Simulation summary

Task: estimate the MS2 result for Pb₂ZnGe₂O₇ (P-42₁m) (remark: doubtful: it includes the strain energy of another functional's geometry).
Answer: formation energy per atom -1.54 eV per atom

Q: What does SOGGA give for ZrNi2Si5 (I4/mmm)?
A: The calculated band-gap energy is 0.00 eV.

Task: estimate the OFR2 result for Al5PSb4 (R3m).
Answer: me* 0.16 m_0

Q: What does r²SCAN give for Ta4Ru2NiAl9 (P4mm) (-4.5% biaxial strain in the (001) plane)?
A: The calculated band-gap energy is 0.00 eV.

Task: estimate the LDA result for Ag₃In (I4/mmm) (-1.6% uniaxial strain along [001]).
Answer: electronic density of states near the Fermi level (within about 0.2 eV) 0.287 states/eV per atom and mean magnitude of the group velocity on the Fermi surface 13.00 10⁵ m/s

Q: What does r²SCAN give for CaZn₅As₄ (P-3m1)?
A: The electronic density of states near the Fermi level (within about 0.2 eV) is 0.119 states/eV per atom.

Task: estimate the GFN1-xTB (tight binding) result for ZrS₃ (Cmcm) (+1.5% uniaxial strain along [001], other dimensions held) (remark: doubtful: it relaxed to a cell whose proportions differ from the given one's by over 8%).
Answer: calculated band-gap energy 0.93 eV
In the lab, unstrained ZrS3 (P21/m) shows a band gap of 1.91 eV.

Task: estimate the r²SCAN result for Mo2IrPt5 (Amm2) (+2% biaxial strain in the (001) plane, other dimensions held).
Answer: calculated band-gap energy 0.00 eV

Q: What does r²SCAN give for Hf₃TaC₂N₂ (R-3m)?
A: The formation energy per atom is -1.52 eV per atom.

Q: What does r²SCAN give for Ga₄NbSe₈ (C2/m)?
A: The electronic density of states near the Fermi level (within about 0.4 eV) is 0.216 states/eV per atom.

Task: estimate the r2SCANh result for KNa4Cl5 (Immm).
Answer: calculated band-gap energy 6.40 eV

Q: What does r2SCAN+D3(BJ) give for AuCl₃ (P2₁/c) (remark: doubtful: two programs disagree under rev-vdW-DF2)?
A: The b is 10.98 Å.
When it is measured, a = 6.57, b = 11.04, c = 6.44 Å (X-ray cell quoted from Acta Cryst. 11, on the paper's own axes).